{"formula": "h-BN", "sg": "P63/mmc", "case": "-2% uniaxial strain along [11-20]", "xc": "LDA", "E_strained − E_unstrained [meV/atom]": 9.620, "uniaxial normal stress (compression negative) [GPa]": -18.02}
{"formula": "Ba2SrZrTi2O9", "sg": "No. 65", "xc": "MACE-MPA-0 (machine-learned potential)", "formation energy [eV/atom]": -3.27}
{"formula": "CdHgSeTe", "sg": "P3m1", "case": "-0.5% uniaxial strain along [0001]", "xc": "PBE+D3(BJ)", "volume [Å3/atom]": 32.2}
{"formula": "CuMnO2", "sg": "No. 2", "case": "P = 2.5 GPa", "xc": "LDA+U", "electron effective mass [m0]": 1.01}
{"formula": "GaYSb2", "sg": "No. 156", "xc": "PBE", "lowest zone-center optical phonon frequency (negative if imaginary) [cm⁻¹]": 20.60}
{"formula": "Ba3ZrTi2O9", "sg": "No. 25", "xc": "B3LYP", "calculated band gap [eV]": 3.96}
{"formula": "MgCdHfGeO6", "sg": "No. 146", "xc": "mBJ", "electron effective mass [m0]": 0.42}
{"formula": "WMoS2Se2", "sg": "P3m1", "xc": "r²SCAN+rVV10", "calculated direct gap E_g,dir [eV]": 1.568, "measured": "WMoS2Se2 (alloy, P63/mmc): optical gap = 1.74 eV (nanostructure, UV-Vis absorbance)"}
{"formula": "B2NP", "sg": "No. 156", "case": "under biaxial strain of +1% in the (11-20) plane", "xc": "GW (G0W0 from PBE)", "calculated direct gap E_g,dir [eV]": 1.727}
{"formula": "GaS", "case": "2D sheet", "xc": "HSE06", "E_vac − E_CBM [eV]": 3.44}
{"formula": "Sn3GeSi2N8", "sg": "No. 6", "case": "under biaxial strain of +0.8% in the (010) plane", "xc": "PBE+D3(BJ)", "calculated direct gap E_g,dir [eV]": 0.965}
{"formula": "corundum V2O3", "sg": "R-3c", "case": "+1.5% biaxial strain in the (0001) plane", "xc": "PBEsol+U", "magnetization M [Bohr magnetons per atom]": 0.80}